Computed values

Zr3MoPd2Si3 [Amm2] by PET-OMat-S (machine-learned potential) → E_form -0.89 eV atom⁻¹
I4SeTl2 [I4/mmm, No. 139] by HSE → calculated electronic band gap 1.91 eV
Mg3SeTe3Zn [R3m, No. 160] by GGA-PBEsol → bulk modulus 41 GPa
N8SiZr5 [R-3m, No. 166] by HSE (remark: doubtful: the cell and its end members may not have kept one structure) → energy of mixing ΔE_mix (reference states: Si3N4 and Zr3N4, both in space group Fd-3m) 184.4 meV atom⁻¹
SSeTe4Zn6 [I222, No. 23], -2.4% biaxial strain in the (010) plane by Stillinger-Weber (force field) (remark: doubtful: it relaxed to a cell whose proportions differ from the given one's by over 8%) → energy difference ΔE with respect to the unstrained lattice 9.074 meV atom⁻¹, average in-plane stress (σxx + σyy)/2 (tensile > 0) -2.618 GPa
AsPdSc [F-43m, No. 216] by r²SCAN (remark: doubtful) → conduction-band effective mass 1.10 m0
ordered In0.75Ga0.25As [P-4m2, No. 115], -0.75% biaxial strain in the (110) plane by r²SCAN → atomic volume 26.8 Å3/atom
CaScCuTe3 [P21/m] by PET-OMat-S (machine-learned potential) → VRH shear modulus G 13.46 GPa, modulus of elasticity (Hill average) 36.02 GPa, VRH Poisson's ratio 0.338, longitudinal wave velocity of the polycrystalline aggregate 3.213 km/s, isotropic aggregate VS 1.590 km/s, Debye temperature from elastic wave velocities 175.8 K
Ca2O7V2 [C2/m, No. 12] by PBEsol0 → calculated lowest direct band-gap energy E_dir 5.681 eV; vs measured: Ca2O7V2 (P-1): band gap 2.67 eV (powder, UV-visible absorption edge)
BaInIrTi [F-43m, No. 216] by GGA-PBEsol (remark: doubtful) → crystallographic density Dx 9.910 g/cc
BaV2P2 [I4/mmm] by HSE → atomic volume 19.3 Å3/atom
TeTi3 [P6_3/mmc, No. 194] by r2SCAN+rVV10 (remark: doubtful: it includes the strain energy of another functional's geometry) → energy difference ΔE with respect to the Pm-3n phase 82.82 meV atom⁻¹
Ag2InAlO2Se2 [P1] by r²SCAN → softest optical mode frequency at q = 0 (negative if unstable) 37.66 cm-1
Ba2O6TaZr [Fm-3m, No. 225] by r²SCAN → E_form -3.42 eV atom⁻¹
MoN6W5 [P3m1, No. 156] by PET-OMat-S (machine-learned potential) → softest optical mode frequency at q = 0 (negative if unstable) 33.19 cm-1
MoSe2 [P4_2/mnm, No. 136] by r²SCAN → softest optical mode frequency at q = 0 (negative if unstable) -45.05 cm-1
AgInTe2 [R3m] by GGA-PBEsol → E_form -0.17 eV atom⁻¹; vs measured: AgInTe2 (I-42d): formation enthalpy -123 kJ/mol, or -0.3187 eV/atom
C3Mg2 [Pnnm, No. 58] by HSE → calculated lowest direct band-gap energy E_dir 3.522 eV
Pb2Cd2S3Te [Pm] by LDA → atomic volume 28.1 Å3/atom
AlGeIn3O8 [Cm, No. 8], on the lattice of AlGa3GeO8 by r2SCAN+rVV10 → calculated electronic band gap 2.60 eV
In4PNSb2 [Amm2] by LDA → E_form 0.05 eV atom⁻¹
Au3Cu5 [Cmmm, No. 65] by r²SCAN → a-axis lattice constant 7.473 Å, lattice parameter b 7.724 Å, cell length c 3.833 Å, crystallographic density Dx 13.64 g/cc, mean distance to the closest neighbouring atom 2.638 Å, shortest center-to-vertex distance in the Cu coordination polyhedron 2.609 Å
Al2GaN3 [P6_3mc, No. 186], at 12 GPa by PET-OMat-S (machine-learned potential) → atomic volume 10.4 Å3/atom
LaO8Ta2Y [C2, No. 5] by GGA-PBEsol → hole conductivity effective mass (directional harmonic mean) 2.026 m0, VRH shear modulus G 68.23 GPa, modulus of elasticity (Hill average) 178.0 GPa, VRH Poisson's ratio 0.305, longitudinal wave velocity of the polycrystalline aggregate 5.597 km/s
Cs2H4KRb [P4/mmm, No. 123] by r²SCAN (remark: doubtful: the cell and its end members may not have kept one structure) → energy of mixing ΔE_mix (reference states: Rb3KH4 and Cs3KH4, both in space group Pm-3m) 7.979 meV atom⁻¹
GaPS2Se2 [P1, No. 1] by GGA-PBEsol → Debye temperature from elastic wave velocities 232.0 K
H4InNa [Cmcm, No. 63] by r2SCAN+D3(BJ) → static dielectric constant ε0 7.3
HfMg3Y2 [P4/mmm, No. 123] by r²SCAN → atomic volume 25.3 Å3/atom
wurtzite CdTe by sX-LDA → calculated electronic band gap 1.36 eV; vs measured: CdTe (P63mc): band gap 1.47 eV (film, UV-Vis absorption)
CaF6NaY [P3, No. 143] by WC → E_form -3.79 eV atom⁻¹
O2Ru [P4_2/mnm, No. 136], +1.5% uniaxial strain along [100], other dimensions held by HSE → calculated electronic band gap 0.00 eV; vs measured: unstrained O2Ru (P42/mnm): band gap 0 eV (a metal, no gap)
AlCaCu [P-6m2, No. 187] by GGA-PBEsol (remark: without LO-TO splitting) → highest optical phonon frequency at Γ 281 cm-1